{"compound": "Ni3 Ru5", "space_group": "P3m1, #156", "method": "r²SCAN", "lowest optical phonon at the zone centre (negative if imaginary) [cm⁻¹]": 52.22}
{"compound": "2H-TaS2", "space_group": "P63/mmc", "method": "vdW-DF2", "density of states within about 0.4 eV of the Fermi level [states/eV per atom]": 0.676}
{"compound": "TaW7", "space_group": "Pm-3", "method": "BEEF-vdW", "energy of formation [eV per atom]": 0.11}
{"compound": "As4 Mo1 P4 Ta3", "space_group": "Cm, #8", "method": "HSEsol", "density of states within about 0.4 eV of the Fermi level [states/eV per atom]": 0.216}
{"compound": "Al1 B2 Fe2", "space_group": "Cmmm, #65", "method": "MVS", "net moment [μB per atom]": 0.65, "observed": "saturation moment per atom = 0.5 μB (orthorhombic AlFe2B2 type, powder, SQUID magnetometry)"}
{"compound": "Al1 Co2 U2", "space_group": "P4/mbm, #127", "system": "manganese replacing cobalt, 1 in 12", "method": "r2SCAN+rVV10", "substitution energy [eV]": 0.22}
{"compound": "SrBiO3", "space_group": "R-3", "system": "(11-20) surface, 6.1 Å film", "method": "PBEsol", "surface energy [J/m²]": 0.65}
{"compound": "delta-Al3Ni2", "system": "molybdenum replacing nickel, 1 in 12", "method": "HSE06", "substitution energy [eV]": 3.37}
{"compound": "ordered Hf0.5Zr0.25Ti0.25Se2", "space_group": "P2, #3", "system": "two-dimensional crystal, 2 layers", "method": "HSE06+D3", "mean distance to the nearest neighbour [Å]": 2.606, "height between the outermost atoms [Å]": 9.489, "mean spacing of the layers [Å]": 6.327}
{"compound": "Hg2 Se1 Te2 Zn1", "space_group": "Cm, #8", "method": "Stillinger-Weber (force field)", "volume [Å³ per atom]": 29.9}
{"compound": "Ag2S2O7", "space_group": "P-1", "system": "Se substituting for O (site 4 of 7), 3.57% Se", "method": "LDA", "calculated widest gap near the Fermi level [eV]": 1.725, "calculated gap between filled and empty levels [eV]": 1.725}
{"compound": "Se4 Sn1 Zn2", "space_group": "I-42m, #121", "method": "r²SCAN", "lattice constant a [Å]": 5.681, "lattice constant c [Å]": 11.21}
{"compound": "ZrHf2Se", "space_group": "Cmcm", "method": "r2SCAN+SOC", "density of states within about 0.4 eV of the Fermi level [states/eV per atom]": 0.579}
{"compound": "Li2 O6 Ru1 Sn1", "space_group": "Pnn2, #34", "system": "(100)-oriented surface, 7.4 Å film", "method": "r²SCAN", "density of states within about 0.2 eV of the Fermi level [states/eV per atom]": 0.135, "spin polarisation near the Fermi level [%]": -95.96, "largest spin moment on one atom [μB]": 1.772}
{"compound": "Al6 Ir1 La1", "space_group": "P4/mmm, #123", "system": "neutral iridium on the lanthanum site, 32-atom cell, from the pure elements", "method": "r²SCAN", "defect formation energy [eV]": 4.73}
{"compound": "In3 Mn1 Pt12", "space_group": "P4/mmm, #123", "system": "aluminum replacing indium (site 1 of 2), 1 in 6", "method": "r2SCAN-L", "density of states within about 0.4 eV of the Fermi level [states/eV per atom]": 0.683, "spin polarisation near the Fermi level [%]": 10.74, "net spin moment of the cell [μB]": 8.151, "largest spin moment on one atom [μB]": 3.813}
{"compound": "Ca2PtAu", "space_group": "Amm2", "system": "(010) surface, 5.8 Å film", "method": "r²SCAN", "work function [eV]": 3.05}
{"compound": "Co2 Fe1 Pt1", "space_group": "P4mm, #99", "system": "neutral cobalt vacancy (next to 8 Co and 4 Fe), 32-atom cell, from the pure elements", "method": "optPBE-vdW", "remark": "doubtful: it includes the strain energy of another functional's geometry", "defect formation energy [eV]": 1.36}
{"compound": "SrIrZnO5", "space_group": "C2/c", "system": "neutral Zn vacancy, 32-atom cell, from the pure elements", "method": "MACE-MPA-0 (machine-learned potential)", "defect formation energy [eV]": 3.66}
{"compound": "Ir4 Si4 Ta3 Zr1", "space_group": "Pm, #6", "system": "manganese replacing tantalum (next to 6 Ir, 5 Si and 4 Ta), 1 in 6", "method": "PBEsol", "substitution energy [eV]": 1.56}
{"compound": "L12 ZrRh3", "space_group": "Pm-3m", "system": "Hf substituting for Zr, 1 in 8", "method": "r²SCAN", "lattice constant a [Å]": 3.928, "mean distance from the doped site to its 12 nearest neighbours [Å]": 2.769, "change in volume per atom [%]": -0.131}
{"compound": "Al3 Ge2 Ni1 Y3", "space_group": "P-62m, #189", "system": "(10-10)-oriented surface, 6.0 Å film", "method": "GAM", "surface energy [J/m²]": 1.37}
{"compound": "Rh8 W1", "space_group": "I4/mmm, #139", "method": "MACE-MPA-0 (machine-learned potential)", "energy of formation [eV per atom]": -0.14}
{"compound": "C1 Ge7 Si4 Sn4", "space_group": "P1, #1", "system": "antimony replacing silicon (site 4 of 4), 1 in 8", "method": "r2SCAN+SOC", "substitution energy [eV]": 0.75}